First-principles data

crystal & space group & measured & method & result \\
\hline
tetragonal Sr8Fe8O23 & - & - & HSE06 & formation enthalpy -2.12 eV per atom \\
FeCoBe2 & P4/mmm & - & PBEsol+DMFT at 600 K with a fixed double counting & magnetic-ion share of the DMFT DOS at the gap edge where that share is smaller (0 if gapless or if a wide band sets the gap) 0.00 % \\
KScP2O7 & P2_1/c & volume = 14.15 Å³/atom (293 K, diffraction) & r2SCAN & mean atomic volume 14.2 Å3/atom \\
RbHSeO3 & P-1 & - & diffusion Monte Carlo on cohesion (with LDA's fixed nodes, against r²SCAN) & ΔE_coh (DMC − DFT) 0.01 eV per atom \\